{"formula": "CdHg2S4Zn", "sg": "Cm", "case": "(010) surface, slab thickness = 10.3 Å", "xc": "PBE", "average nearest-neighbour interatomic distance [Å]": 2.434, "height difference between the highest and lowest nuclei in the film [Å]": 8.784, "min. internuclear distance [Å]": 2.290}
{"formula": "Br6KRbSe", "sg": "I-4m2", "xc": "PBE", "ρ_calc [g/cm^3]": 3.627, "average nearest-neighbour interatomic distance [Å]": 2.871, "average distance d_avg from K to the 12 nearest atoms [Å]": 3.810, "average distance d_avg from Rb to the 12 nearest atoms [Å]": 3.810}
{"formula": "Nb2S3Se", "sg": "P3m1", "xc": "LDA", "remark": "doubtful", "DOS within ~0.4 eV of EF [states/eV per atom]": 0.689}
{"formula": "As3Fe2Mn3Ru", "sg": "Amm2", "xc": "SevenNet-l3i5 (machine-learned potential)", "remark": "doubtful: the cell and its end members may not have kept one structure", "energy of mixing ΔE_mix (reference states: MnFeAs and MnRuAs, both in space group P-62m) [meV per atom]": -5.120}
{"formula": "cubic BaCl2", "sg": "Fm-3m", "xc": "PET-MAD-S 1.6 (machine-learned potential)", "volume per atom [Å3/atom]": 32.9, "expt.": "volume = 32.95 Å³/atom (diffraction)"}
{"formula": "InN6Sc5", "sg": "C2/m", "case": "(100) surface, slab thickness = 9.6 Å", "xc": "r2SCAN", "E_vac − E_VBM [eV]": 3.57}
{"formula": "hafnium zirconate", "sg": "I-4m2", "case": "(100) surface, slab thickness = 8.0 Å", "xc": "PBEsol", "conduction band minimum below the vacuum level [eV]": 2.86}
{"formula": "CdMgSe2Te2Zn2", "sg": "Cmm2", "xc": "PBE", "ρ_calc [g/cm^3]": 4.870, "average nearest-neighbour interatomic distance [Å]": 2.600, "lattice parameter a [Å]": 8.614, "cell parameter along the b axis [Å]": 8.711, "c-axis lattice parameter [Å]": 6.186, "average distance d_avg from Zn to the 4 nearest atoms [Å]": 2.602}